Simulation summary

Q: What does DFT-PBEsol give for HfZr₂TiO₈ (space group C222, #21) (C222-type order, 50% pairs of dissimilar atoms)?
A: The configurational energy relative to the ordered C222 structure containing 100% unlike pairs is 0.666 meV atom⁻¹.

Task: estimate the DFT-PBE result for LiMg₂Ga (space group Fm3̄m, #225).
Answer: atomic volume 18.7 Å^3/atom
In the lab, LiMg2Ga (Fm-3m) shows a volume of 17.72 Å³/atom (diffraction).

Task: estimate the DFT-r2SCAN result for HfW (space group Pm3̄m, #221) (+2.4% (110) biaxial strain) (remark: without LO-TO splitting).
Answer: highest phonon wavenumber at q = 0 (without LO–TO splitting) 166 cm^-1

Task: estimate the DFT-PBEsol result for Ti3V2N5 (space group R-3m) (remark: doubtful).
Answer: density of states within about 0.2 eV of the Fermi energy 0.499 states/eV per atom

Q: What does LDA (VWN) give for CdMgSTe (space group P3m1, #156)?
A: The theoretical minimum direct band gap is 0.455 eV.

Q: What does PET-OMat-S (machine-learned potential) give for L10 PtMn (remark: doubtful: it relaxed to a cell whose proportions differ from the given one's by over 8%)?
A: The atomic volume is 15.0 Å^3/atom.
In the lab, it shows a volume of 14.66 Å³/atom (diffraction).

Q: What does DFT-r2SCAN give for Ba₃BPO₃ (space group P6₃/mmc, #194)?
A: The theoretical energy gap is 1.76 eV.

Q: What does PET-MAD-S 1.6 (machine-learned potential) give for TcN (technetium mononitride) (space group Fm3̄m, #225)?
A: The atomic volume is 9.8 Å^3/atom.